Calculated properties

wakefieldite (yttrium vanadate) | DFT (LDA) | average volume per atom 12.8 Å³/atom [experiment: volume 13.28 Å³/atom (diffraction)]
F3 Na3 O3 W1 (#146) | r2SCAN+D3(BJ)-ATM | average volume per atom 13.0 Å³/atom
Al1 Cu2 In1 S4 (#82) | r2SCAN+D3(BJ)-ATM | average volume per atom 19.5 Å³/atom
C2 Hf4 P1 Sb1 (#187) | DFT-HSE06 | average volume per atom 16.2 Å³/atom
Be2 Cd1 S5 Zn2 (#160) | mBEEF | average volume per atom 18.7 Å³/atom
Ge2 Ni2 Pt1 Rh1 (#99) | DFT-r2SCAN | average volume per atom 13.2 Å³/atom
Ba1 Si1 Sn1 Zn2 (#107) | DFT-HSE06 | average volume per atom 23.3 Å³/atom
Cu1 Pd1 (#187) | vdW-DF2 | average volume per atom 15.3 Å³/atom [experiment: Cu1 Pd1 (Pm-3m): volume 13.34 Å³/atom (diffraction)]